Computed values

At the HSE06+D3(BJ) level, InGaS3 (indium gallium sulfide) (No. 160) shows a calculated VBM–CBM gap of 1.16 eV. Experiment gives InGaS3 (P61) a band gap of 2.73 eV (imaging spectroscopic ellipsometry).

At the HISS level, Ag2CoGeSe4 (No. 31) (remark: not the ground state; doubtful) shows a calculated VBM–CBM gap of 1.61 eV.

At the r2SCAN+rVV10 level, Ti12CO3N2 (Cmm2) (at 2.5 GPa) shows a calculated VBM–CBM gap of 0.00 eV.

At the HSE06 level, VC (vanadium carbide) (No. 194) (started as NiAs type) shows a calculated VBM–CBM gap of 0.00 eV. In experiments on VC (NaCl type, Fm-3m), the band gap is 0 eV (a metal, no gap).